DFT results

Ra2CaWO6 [Fm-3m], (110) facet, d_slab = 9.0 Å by HSE06 => electron affinity 2.50 eV
Ti3NbPt12 [P4/mmm], neutral vacancy on the Ti sublattice (site 1 of 2), 32-atom supercell by r2SCAN => density of states within about 0.4 eV of the Fermi level 0.489 states/eV per atom
YU3Bi4 [Pm-3m] by r2SCAN => density of states within about 0.4 eV of the Fermi level 0.854 states/eV per atom, spin polarisation near the Fermi level 86.70 %, largest spin moment on one atom 2.755 μB, energy of mixing from UBi and YBi in the Fm-3m structure 6.615 meV/atom
AgInTe2 [I-42d], Sb substituting for In, 1 in 10 by PBEsol => substitution energy 1.39 eV
Pd2Se3, neutral Pd-on-Se antisite (3-fold site) in a sheet, 20-atom cell, Pd-rich by r2SCAN => formation energy 1.39 eV
Y4SiSb2 [I-42d] by HSE06 => density of states within about 0.4 eV of the Fermi level 0.706 states/eV per atom
In5Te2Se2S [R3m], I incorporated on the S sublattice, 1 of 4 replaced by PBEsol => substitution energy 0.46 eV
Y4Pd3Cu [Pmm2], Sc substituting for Y (next to 7 Pd), 1 in 16 by BEEF-vdW (remark: doubtful: it includes the strain energy of another functional's geometry) => substitution energy 0.28 eV
LaRhSb2 [C2/m], neutral Sb interstitial, 32-atom cell, from the pure elements by PET-OMat-S (machine-learned potential) => formation energy 1.95 eV
Ir5RhAl6 [Cmmm], (010) facet, d_slab = 19.0 Å by BLYP (remark: doubtful: it includes the strain energy of another functional's geometry) => surface energy 1.08 J/m²
Ba8Au2P [C2/m], (001) facet, d_slab = 14.8 Å by HSE06 => calculated band gap 0.00 eV
Nb2W2Mo3 [C2/m] by SG4 => calculated band gap 0.00 eV
TaTiSi [P4/mbm] by r2SCAN+SOC => density of states within about 0.4 eV of the Fermi level 0.576 states/eV per atom
Ba2In2O5 [Ima2], Zn substituting for In (6-fold site), 1 in 8 by r2SCAN (remark: doubtful: the moment doesn't fit the electron count, so bands are partly filled on this k-mesh) => calculated widest gap near the Fermi level 1.204 eV, calculated gap between filled and empty levels 0.000 eV; vs experiment: Ba2In2O5 (Ima2): optical gap = 2.94 eV (at an unstated temperature, by diffuse reflectance spectroscopy, on a polycrystal)
Mg2CrMn3S8 [R-3m], neutral Cr-on-Mg antisite, 28-atom cell by PBEsol => mean outward shift of the defect site's first shell of neighbours -0.106 Å, largest shift of a host atom 0.157 Å
CuZn2Al [I4/mmm] by PET-OMAD-S (machine-learned potential) => lowest optical phonon at the zone centre (negative if imaginary) 128.3 cm⁻¹